Calculated properties

V2Si4O11 [P-1] / r²SCAN+U / modulus of rigidity (G): 53 GPa / Young's modulus of elasticity: 135 GPa
holmium orthoaluminate (HoAlO3) [Pnma] / DFT (r2SCAN) / density: 7.92 g/cm3 / energy above the lowest-energy combination of other phases: -6 meV/atom
Ti3GeN2 [P63/mmc] / DFT (PBEsol) / net magnetic moment μ: 0.00 Bohr magnetons per atom
V2O3(SeO4)2 [C2/c] / DFT (r2SCAN) / B0: 36 GPa
cobalt monotelluride (CoTe) [F-43m] / r²SCAN+rVV10 / largest site-resolved magnetic moment: 2.17 Bohr magnetons / saturation magnetization: 0.00 T / energetic preference for ferromagnetism over the lowest-lying alternative ordering: -194.5 meV per magnetic atom
Bi8Cd16Sb7AsO48 [R3] / r²SCANh / theoretical bandgap: 3.22 eV
indium antimony telluride (In3SbTe2) [Immm], (010) slab / RPBE / E_surf: 0.13 J/m²
HfVF6 [Fm-3m] / DFT (r2SCAN) / B0: 85 GPa
V2Sb [I4/mmm], (001) slab / DFT (r2SCAN) / r2SCAN-calculated energy of nondissociative adsorption of H2O: -0.81 eV
Mn7Si3O14 [P2_1] / DFT (r2SCAN) / density: 4.25 g/cm3 / energy above the lowest-energy combination of other phases: 54 meV/atom / cohesive energy: 5.52 eV per atom
YMg16In7P8N32 [Cm] / r²SCANh / theoretical Eg^SOC: 3.22 eV / density: 4.32 g/cm3 / energy above the lowest-energy combination of other phases: 18 meV/atom
Nb5N6 [P63/mcm], dilute Os solute / DFT (r2SCAN) / enthalpy of solution of Os: 1.96 eV / osmium solution energy E_sol at saturation: 1.96 eV / volume change per Os solute atom: -1.0 Å³
indium digermanate (In2Ge2O7) [P2_1/c] / r²SCAN+rVV10 / density: 5.76 g/cm3 / energy above the lowest-energy combination of other phases: 47 meV/atom / cohesive energy: 4.88 eV per atom
La16Ni7SnIr8O48 [P-1] / r²SCAN+U / B0: 172 GPa
orthorhombic perovskite strontium tin oxide [Pnma], neutral oxygen vacancy / DFT (r2SCAN) / total magnetic moment difference (cell with one vacancy minus perfect cell): 0.00 Bohr magnetons
ZrOsAs [Pnma], (101) surface / the study of adsorption in HSE06 (starting from r²SCAN's structures) / H adsorption energy (HSE06): -1.118 eV
CsTmZnTe3 [Cmcm], (010) slab / RPBE (remark: relaxed again to a b axis 7% longer than its try's) / E_ads(H) from RPBE: 1.58 eV
In2S3 [I41/amd] / hybrid DFT (HSE06) / net magnetic moment μ: 0.00 Bohr magnetons per atom
Mg2CdSe3 [Cmc2_1], neutral magnesium vacancy, magnesium chemical potential at its upper limit / DFT (r2SCAN) / formation energy E_f: 5.56 eV
AgMnVO4 [Pnma] / r²SCAN+rVV10 / largest site-resolved magnetic moment: 4.01 Bohr magnetons / saturation magnetization: 0.00 T / energetic preference for ferromagnetism over the lowest-lying alternative ordering: -14 meV per magnetic atom
hR24-tungsten triboride [R-3m] / DFT (r2SCAN) / ΔHf: -0.32 eV per atom
Na2Mo3Te3O16 [C2] / G0W0 with the Bethe-Salpeter equation (from r²SCAN) (remark: estimated for the indirect exciton, with the direct one at 3.46 eV) / theoretical optical energy gap from BSE on top of G0W0: 3.32 eV [experiment: band gap 2.95 eV]
SnNb2(CP3O12)(PO4)3 [R3], (10-14) slab / DFT (r2SCAN) / E_surf: 1.03 J/m²
BaAl2GeS6 [P1] / DFT (r2SCAN) / cell volume per atom: 23.6 Å3/atom
delafossite AgScO2 / hybrid DFT (HSE06) / ΔHf: -2.39 eV per atom
La4Bi2Te [I4/mmm] / r²SCAN+rVV10 / density: 7.56 g/cm3 / energy above the lowest-energy combination of other phases: 17 meV/atom / cohesive energy: 4.80 eV per atom / DOS(EF): 0.64 per eV per atom
PtAu15 [P-6m2] / DFT (r2SCAN) / crystal elongation from the Wulff construction: 1 / flatness of the equilibrium crystal habit: 1.03 / proportion of the equilibrium particle surface occupied by the dominant facet type: 39 % / weighted surface energy γ̄ (Wulff shape): 0.94 J/m² / formation energy of a 5 nm nanoparticle: 0.144 eV per atom / Wadell sphericity of the Wulff polyhedron: 0.94
RuGa3 [P42/mnm] / the study of doping limits (r²SCAN, against HSE06's band edges) / n-type dopability limit below the conduction-band minimum (CBM): -0.58 eV / p-type dopability limit above the valence band edge: -0.50 eV
Ca2GeS4 [Pnma] / DFT (r2SCAN) / theoretical bandgap: 2.98 eV
Sc3SiSe2 [Immm] / DFT (r2SCAN) / B0: 84 GPa
Cd3ZnTe4 [I-42m], Ag on Cd's site / the study of a defect (r²SCAN+rVV10, against HSE06's band edges) / ΔHf of the defect at EF = E_VBM + Eg/2 in its most favorable growth limit: 0.16 eV / defect formation energy at mid-gap on the lowest-energy site under the most favorable growth conditions: 0.16 eV
SmGaSb2 [C2221], (131) surface / DFT (r2SCAN) (remark: on the Ga side of (131), C nearest to Ga, O to Sm) / Ea(CO2(g) dissociative adsorption, r2SCAN): 0.136 eV